Computed values

We ran DFT-PBEsol on cubic perovskite BaO3Zr (Amm2 symmetry before relaxation) and found that its atomic volume is 14.6 Å^3/atom. Measurements on it find a volume of 14.73 Å³/atom (diffraction).
We ran DFT-PBEsol on rhombohedral ordered Si0.5Sn0.5 (No. 160) (+1.8% [1-100]/[11-20] shear strain) and found that its nearest-neighbor distance averaged over all atoms is 2.519 Å, its shortest center-to-vertex distance in the Si coordination polyhedron is 2.349 Å and its distance from silicon to the furthest atom in its first coordination sphere is 2.599 Å.